At the DFT-PBEsol level, GaInO3 [R32] shows a mean atomic volume of 11.2 Å³/atom. In the lab, GaInO3 (P63/mmc) shows a volume of 11.42 Å³/atom (diffraction). At the rev-vdW-DF2 level, Sn2Ge2SSe3 [Pm] (uniaxial [100] strain of +1.2%) shows a strain energy per atom of 0.183 meV atom⁻¹ and a uniaxial stress (tension positive) of 0.274 GPa. According to DFT-PBE, HfMoSe4 [P-4m2] has a ΔH_f of -0.48 eV per atom. According to PET-OMAD-S (machine-learned potential), NbAs [P-6m2] has a C44 of 150.2 GPa. At the PBE+D3(BJ) level, WMoS2Te2 [P3m1] (-2% (0001) biaxial strain) shows a strain energy per atom of 12.26 meV atom⁻¹ and a mean in-plane stress (negative in compression) of -4.871 GPa. According to DFT-PBE, BaSi2 [P6/mmm] (under 2 GPa) has a minimum optical phonon frequency ω_min at the Γ point (imaginary modes negative) of -75.94 cm^-1. According to DFT-r2SCAN, RbC8 [Fddd] (+1.2% uniaxial strain along [010]) has a strain energy per atom of 3.288 meV atom⁻¹ and a uniaxial stress (tension positive) of 6.832 GPa. At the optB88-vdW level, rock-salt HfN [Fm-3m] shows a mean atomic volume of 11.5 Å³/atom. Experiment gives it a volume of 11.53 Å³/atom (diffraction).